{"formula": "trigonal MgAgCl3", "sg": "P-31m, #162", "case": "+1.2% isotropic strain within the (11-20) plane", "xc": "r2SCAN meta-GGA", "lowest optical phonon at the zone centre (negative if imaginary) [cm⁻¹]": 23.72, "mean electronic relative permittivity": 3.175, "long-wavelength refractive index (mean over directions)": 1.782}
{"formula": "orthorhombic Zr2NbIr", "sg": "Ama2, #40", "xc": "GGA-PBEsol", "lowest optical phonon at the zone centre (negative if imaginary) [cm⁻¹]": 104.3, "electron-phonon coupling constant λ": 0.703, "electrons' mean free path at 300 K [nm]": 2.200}
{"formula": "rhombohedral CdCN2", "sg": "R-3m, #166", "case": "shear strain of +3% between the [0001] and [11-20] directions", "xc": "N12", "lowest optical phonon at the zone centre (negative if imaginary) [cm⁻¹]": 176.8}
{"formula": "Mo2VN3", "sg": "Amm2", "xc": "SevenNet-0 (machine-learned potential)", "lowest optical phonon at the zone centre (negative if imaginary) [cm⁻¹]": -114.5}
{"formula": "trigonal ZrPtSe2Te2", "sg": "P3m1, #156", "case": "uniaxial strain ∥ [11-20]: +1.5%, transverse dimensions constant", "xc": "r2SCAN+D3(BJ)", "lowest optical phonon at the zone centre (negative if imaginary) [cm⁻¹]": 25.68}
{"formula": "rhombohedral Mg2Cd2ZnTe5", "sg": "R3m, #160", "xc": "r2SCAN meta-GGA", "lowest optical phonon at the zone centre (negative if imaginary) [cm⁻¹]": 21.67}
{"formula": "monoclinic Cd3ZnSe3Te", "sg": "Cm, #8", "xc": "HSE06 hybrid DFT", "lowest optical phonon at the zone centre (negative if imaginary) [cm⁻¹]": 33.08}
{"formula": "monoclinic Ir2Cu2Ag", "sg": "C2/m, #12", "xc": "PET-OMat-S (machine-learned potential)", "lowest optical phonon at the zone centre (negative if imaginary) [cm⁻¹]": 49.02}
{"formula": "tetragonal LaC2", "sg": "I4/mmm, #139", "xc": "GGA-PBEsol", "lowest optical phonon at the zone centre (negative if imaginary) [cm⁻¹]": 288.1}
{"formula": "rhombohedral Pb3MgSe2Te2", "sg": "R3m, #160", "case": "using the Pb3CdSe2Te2 cell parameters", "xc": "r2SCAN meta-GGA", "lowest optical phonon at the zone centre (negative if imaginary) [cm⁻¹]": 34.02}
{"formula": "hexagonal Al2InP3", "sg": "P6_322, #182", "case": "-3.6% isotropic strain within the (10-10) plane", "xc": "PET-OMAD-S (machine-learned potential)", "lowest optical phonon at the zone centre (negative if imaginary) [cm⁻¹]": 73.56}
{"formula": "In3GaP3As", "sg": "Cm", "case": "+1.2% biaxial strain in the (001) plane", "xc": "HSE06 hybrid DFT", "lowest optical phonon at the zone centre (negative if imaginary) [cm⁻¹]": 55.79}
{"formula": "orthorhombic ordered In0.25Ga0.75As", "sg": "Pmm2, #25", "case": "+0.5% isotropic strain within the (010) plane", "xc": "HSE06 hybrid DFT", "lowest optical phonon at the zone centre (negative if imaginary) [cm⁻¹]": 60.57}
{"formula": "K2Ag2ThS4", "sg": "C2/m", "case": "+1.6% uniaxial strain along [100], other dimensions held", "xc": "r2SCAN meta-GGA", "lowest optical phonon at the zone centre (negative if imaginary) [cm⁻¹]": 55.79}
{"formula": "Rh3Ir", "sg": "Pm-3m", "xc": "DFT-LDA", "lowest optical phonon at the zone centre (negative if imaginary) [cm⁻¹]": 172.0}
{"formula": "Se", "sg": "C2/m", "case": "at 4 GPa", "xc": "HSE06+D3(BJ)", "lowest optical phonon at the zone centre (negative if imaginary) [cm⁻¹]": -110.7}
{"formula": "Al2Ga2P2NSb", "sg": "Pmm2", "xc": "GGA-PBEsol", "lowest optical phonon at the zone centre (negative if imaginary) [cm⁻¹]": 64.61}
{"formula": "tetragonal In4GaAl3As8", "sg": "P-4m2, #115", "xc": "PET-OMat-S (machine-learned potential)", "lowest optical phonon at the zone centre (negative if imaginary) [cm⁻¹]": 35.51, "mean lattice thermal conductivity at 300 K [W/(m K)]": 15.44, "lattice thermal conductivity across the c axis at 300 K [W/(m K)]": 17.69, "lattice thermal conductivity along the c axis at 300 K [W/(m K)]": 10.94, "mean lattice thermal conductivity at 300 K with a single isotope of each element [W/(m K)]": 15.47}
{"formula": "monoclinic HfTaIr2", "sg": "Pm, #6", "xc": "SevenNet-l3i5 (machine-learned potential)", "lowest optical phonon at the zone centre (negative if imaginary) [cm⁻¹]": 60.79}
{"formula": "tetragonal CoAlGe", "sg": "P4/nmm, #129", "case": "-1% isotropic strain within the (110) plane", "xc": "r2SCAN meta-GGA", "lowest optical phonon at the zone centre (negative if imaginary) [cm⁻¹]": 147.4}
{"formula": "Y2O2Se", "sg": "P-3m1", "case": "-2% uniaxial strain along [11-20]", "xc": "r2SCAN meta-GGA", "lowest optical phonon at the zone centre (negative if imaginary) [cm⁻¹]": 138.7, "mean lattice thermal conductivity at 300 K [W/(m K)]": 15.93, "lattice thermal conductivity across the c axis at 300 K [W/(m K)]": 16.91, "lattice thermal conductivity along the c axis at 300 K [W/(m K)]": 13.99, "mean lattice thermal conductivity at 300 K with a single isotope of each element [W/(m K)]": 16.66}
{"formula": "Ge3N4", "sg": "P31c", "case": "+2.4% biaxial strain in the (11-20) plane", "expt.": "unstrained Ge3N4 (Fd-3m): refractive index 2.4 (Brillouin scattering combined with laser ultrasonics)", "xc": "r2SCAN meta-GGA", "lowest optical phonon at the zone centre (negative if imaginary) [cm⁻¹]": 120.7, "mean electronic relative permittivity": 4.930, "long-wavelength refractive index (mean over directions)": 2.220}
{"formula": "rhombohedral ordered ZnSe0.2Te0.8", "sg": "R3m, #160", "xc": "r2SCAN meta-GGA", "lowest optical phonon at the zone centre (negative if imaginary) [cm⁻¹]": 31.67, "mean lattice thermal conductivity at 300 K [W/(m K)]": 10.05, "lattice thermal conductivity across the c axis at 300 K [W/(m K)]": 10.61, "mean lattice thermal conductivity at 300 K with a single isotope of each element [W/(m K)]": 10.38}
{"formula": "orthorhombic Na2LiTlI4", "sg": "Cmmm, #65", "case": "+0.5% isotropic strain within the (010) plane", "xc": "r2SCAN meta-GGA", "lowest optical phonon at the zone centre (negative if imaginary) [cm⁻¹]": 33.49, "mean electronic relative permittivity": 3.870, "long-wavelength refractive index (mean over directions)": 1.967}